## antimony sulfobromide, 2D sheet
rev-vdW-DF2 results
ionization potential: 6.50 eV

## hexagonal-diamond germanium
DFT-PBE results
lattice constant a: 4.057 Å
lattice constant c: 6.683 Å
density: 5.063 g/cm³
mean distance to the nearest neighbour: 2.488 Å
shortest distance from Ge to another atom: 2.488 Å
experiment: Ge (Fd-3m): density 5.327 g/cm³ (298 K, given as specific gravity); Ge (P63/mmc): a = 3.986, c = 6.577 Å (nanostructure, synchrotron X-ray diffraction)

## AlBNSb (R3m, no. 160)
PET-MAD-S 1.6 (machine-learned potential) results
lowest optical phonon at the zone centre (negative if imaginary): 50.08 cm⁻¹

## FeCo4 (I4/mmm, no. 139), under uniaxial strain of +1% in the [100] direction
DFT-PBEsol results
volume: 10.6 Å³ per atom